| Compound | Symmetry | Case | expt. | Functional | Remark | Result |
|---|---|---|---|---|---|---|
| NaVO2 | C2/m | +2.4% biaxial strain in the (100) plane | - | r2SCAN+rVV10 | - | net magnetization 0.00 Bohr magnetons per atom |
| tetragonal Co2Y2O3S3 | P-4m2, no. 115 | - | - | PBEsol | - | V/N 14.6 Å3/atom |
| HfTiZr2O8 | I-42m | +0.75% biaxial strain in the (001) plane | - | PBEsol+U | - | V/N 11.0 Å3/atom |
| LiOH | R3m | -1.5% uniaxial strain along [0001] | - | HSE03 | - | calculated Eg^dir 6.480 eV |
| Mo2ZrSi2 | I4/mmm | - | - | PBEsol | - | formation energy per atom -0.42 eV/atom |
| NaSbO2 | P4mm | +2% biaxial strain in the (110) plane | - | PBEsol | doubtful | static relative permittivity 20.4 |
| trigonal AgRbI2 | P-3m1, no. 164 | - | - | WC | without LO-TO splitting | top zone-centre optical mode 100 cm^-1 |
| monoclinic V2GaAlSe8 | C2, no. 5 | - | - | PBEsol | doubtful: the gap is so narrow that the bands may be crossed or inverted | calculated band gap 0.11 eV |
| GaAl7As8 | C2/m | - | - | GFN1-xTB (tight binding) | doubtful: it relaxed to a cell whose proportions differ from the given one's by over 8% | V/N 17.1 Å3/atom |
| rock-salt silver chloride | Fm-3m, no. 225 | - | shear modulus 8.1 GPa (rock salt, 300 K, Hill average of single-crystal constants, ultrasonic pulse), Young's modulus 20 GPa, C11 60.1 GPa (single crystal, 293 K, ultrasonic), C12 36 GPa (single crystal, 298 K), C44 6.2 GPa (295 K), Poisson's ratio 0.41 (cerargyrite) | PET-OMat-S (machine-learned potential) | - | Hill-averaged shear modulus GH 7.82 GPa; aggregate Young's modulus Y (VRH) 22.08 GPa; elastic stiffness c11 51.88 GPa; elastic stiffness c12 36.53 GPa; elastic stiffness c44 7.92 GPa; Poisson's ratio (Hill) 0.412 |
| hexagonal VMo2TiS8 | P-6m2, no. 187 | - | - | LDA | doubtful: it includes the strain energy of another functional's geometry | formation energy per atom -1.33 eV/atom |
| AlGaO3 | R3c | +1.2% biaxial strain in the (0001) plane | AlGaO3 (alloy, R-3c): band gap 6.45 eV (film, XPS energy-loss onset) | PBE0 | - | calculated Eg^dir 6.628 eV |
| ScAlN2 | P4/mmm | -2% biaxial strain in the (001) plane | - | WC | - | calculated Eg^dir 0.535 eV |
| rhombohedral Mg5S3Se2 | R3m, no. 160 | - | - | PBEsol | - | hole effective mass (harmonic mean over directions) 0.696 mₑ |
| γ-MoC | P-6m2 | - | a = 2.91 Å (γ, hP2), density 8.65 g/cm³ (γ, hexagonal) | PBEsol | - | unit cell dimension a 2.890 angstrom; c 2.807 angstrom; crystal density 8.833 g/cm^3; average nearest-neighbour interatomic distance 2.180 angstrom |
| tetragonal Sn2CaBaO6 | P4/mmm, no. 123 | - | - | LAK | doubtful: it includes the strain energy of another functional's geometry | formation energy per atom -2.48 eV/atom |
| trigonal Zn3MgS4 | P3m1, no. 156 | +1.5% (0001) biaxial strain | Zn0.75Mg0.25S (alloy, P63mc): band gap 3.95 eV (film, 300 K, optical transmission) | HSE06 | - | calculated Eg^dir 3.501 eV |
| monoclinic SnGeSi4O12 | C2, no. 5 | +2% equibiaxial strain in (001), other strain components zero | - | revPBE+D3 | - | hole effective mass (harmonic mean over directions) 3.211 mₑ |
| rhombohedral Bi2TeI | R-3m, no. 166 | -3.6% (0001) biaxial strain | - | PBE+D3(BJ) | - | V/N 35.6 Å3/atom |
| tetragonal AlGaLi2Te4 | I-4, no. 82 | - | - | PBE | - | V/N 30.7 Å3/atom |
| orthorhombic AgMo | Cmmm, no. 65 | uniaxially strained by +2% along [001] | - | LDA | - | calculated band gap 0.00 eV |
| AgNaO | P4/mmm | at 2.5 GPa | - | PBEsol | doubtful | density of states within about 0.2 eV of the Fermi energy 0.071 states/eV per atom |
| orthorhombic V3TaO8 | Cmmm, no. 65 | - | - | PBE | doubtful | formation energy per atom -2.51 eV/atom |
| monoclinic Mo7Ti | P2/m, no. 10 | - | - | PBE+D2 | doubtful: it includes the strain energy of another functional's geometry | formation energy per atom -0.07 eV/atom |
| orthorhombic Si4CGe3 | Amm2, no. 38 | uniaxially strained by -1.5% along [100] | - | PET-OMAD-S (machine-learned potential) | - | V/N 17.9 Å3/atom |
| hcp copper | P6_3/mmc, no. 194 | - | - | PBE | - | density of states within about 0.2 eV of the Fermi energy 0.332 states/eV per atom |
| hexagonal InAu2 | P6_3/mmc, no. 194 | 2.5 GPa | - | optB88-vdW | - | density of states within about 0.2 eV of the Fermi energy 0.284 states/eV per atom |
| monoclinic In6As5Sb | Cm, no. 8 | - | - | PET-OMat-S (machine-learned potential) | - | formation energy per atom -0.20 eV/atom |
| theta-TaN | P-6m2 | - | - | PET-MAD-S 1.6 (machine-learned potential) | without LO-TO splitting | top zone-centre optical mode 504 cm^-1 |
| orthorhombic NbVO4 | Cmmm, no. 65 | lattice fixed to that of TaNbO4 | - | PBEsol+U | - | density of states within about 0.2 eV of the Fermi energy 0.312 states/eV per atom; spin polarization near the Fermi level 72.13 %; maximum spin magnetic moment on a single atom 1.764 μ_B |
| tetragonal sodium orthovanadate | I-42m, no. 121 | - | - | PBEsol | - | V/N 14.7 Å3/atom |
| LiBr | F-43m | - | LiBr (Fm-3m): band gap 7.6 eV | PBE | - | calculated Eg^dir 5.048 eV |